Calculated properties

Q: What does HSE06+D3(BJ) give for trigonal S5Sn3Te3Zr [P3m1, no. 156] (external pressure of 1.5 GPa)?
A: The density of states N(E) averaged over approximately EF ± 0.4 eV is 0.152 states/eV per atom.

Q: What does r²SCAN give for orthorhombic Ir3O8W [Immm, no. 71] (remark: doubtful)?
A: The density of states N(E) averaged over approximately EF ± 0.4 eV is 0.349 states/eV per atom and the spin polarization near EF is 24.07 %.

Task: estimate the r²SCAN result for Fe5Ni6Ge [C2/m].
Answer: density of states N(E) averaged over approximately EF ± 0.4 eV 0.599 states/eV per atom, spin polarization near EF -49.76 % and max. atomic spin moment ms 3.023 μ_B

Q: What does HSE06 give for monoclinic FeMn5Ni6 [C2/m, no. 12] (remark: doubtful: it relaxed to a cell whose proportions differ from the given one's by over 8%)?
A: The density of states N(E) averaged over approximately EF ± 0.4 eV is 0.226 states/eV per atom, the spin polarization near EF is -5.09 % and the max. atomic spin moment ms is 4.056 μ_B.

Q: What does r²SCAN give for monoclinic AsIn8P3Pb2 [Pm, no. 6]?
A: The density of states N(E) averaged over approximately EF ± 0.4 eV is 0.288 states/eV per atom, the shear modulus (VRH average) is 29.03 GPa, the VRH-averaged elastic modulus E is 73.12 GPa, the polycrystalline Poisson's ratio ν (Hill average) is 0.260, the longitudinal acoustic velocity (polycrystalline average) is 3.553 km s⁻¹ and the polycrystalline transverse sound velocity is 2.025 km s⁻¹.

Task: estimate the SOGGA result for Ni7PtSn8 [P-3m1] (-0.75% uniaxial strain along [1-100]).
Answer: density of states N(E) averaged over approximately EF ± 0.4 eV 0.467 states/eV per atom

Q: What does LDA give for tetragonal Al4Cu2MoNb [P-4m2, no. 115]?
A: The density of states N(E) averaged over approximately EF ± 0.4 eV is 0.631 states/eV per atom.

Task: estimate the r²SCAN result for rhombohedral Al3Fe8 [R-3m, no. 166] (ferromagnetically ordered).
Answer: density of states N(E) averaged over approximately EF ± 0.4 eV 0.622 states/eV per atom, spin polarization near EF -43.56 % and max. atomic spin moment ms 2.595 μ_B

Task: estimate the LDA result for ZnGeAs2 [Ama2].
Answer: density of states N(E) averaged over approximately EF ± 0.4 eV 0.123 states/eV per atom

Q: What does BEEF-vdW give for orthorhombic CoPd2 [Immm, no. 71] (↑↓↑↓ spin order)?
A: The density of states N(E) averaged over approximately EF ± 0.4 eV is 1.389 states/eV per atom and the max. atomic spin moment ms is 2.058 μ_B.

Task: estimate the r²SCAN+rVV10 result for tetragonal Al5NbPtRu5 [I-4m2, no. 119].
Answer: density of states N(E) averaged over approximately EF ± 0.4 eV 0.374 states/eV per atom

Task: estimate the rev-vdW-DF2 result for monoclinic AgAl8IrPt4 [P2/m, no. 10].
Answer: density of states N(E) averaged over approximately EF ± 0.4 eV 0.269 states/eV per atom

Task: estimate the PBEsol result for orthorhombic Co2CuNbTi [Cmmm, no. 65].
Answer: density of states N(E) averaged over approximately EF ± 0.4 eV 0.882 states/eV per atom and E − E(Pmc21 ordering) 5.481 meV/atom

When GeFe2O4 (Fd-3m) is measured, the ordered moment is 4.05 μB (for Fe, 1.8 K, neutron powder diffraction).
Task: estimate the LDA result for GeFe2O4 [Fd-3m].
Answer: density of states N(E) averaged over approximately EF ± 0.4 eV 0.460 states/eV per atom, spin polarization near EF -98.94 % and max. atomic spin moment ms 3.666 μ_B

Task: estimate the PBEsol result for tetragonal MoPd2 [I4/mmm, no. 139].
Answer: density of states N(E) averaged over approximately EF ± 0.4 eV 0.753 states/eV per atom

Task: estimate the r²SCAN result for trigonal Al3In3P5Sb [P3m1, no. 156] ((10-10) biaxial strain, ε = +3%).
Answer: density of states N(E) averaged over approximately EF ± 0.4 eV 0.083 states/eV per atom, strain energy 17.96 meV/atom and mean in-plane stress (negative in compression) 3.856 GPa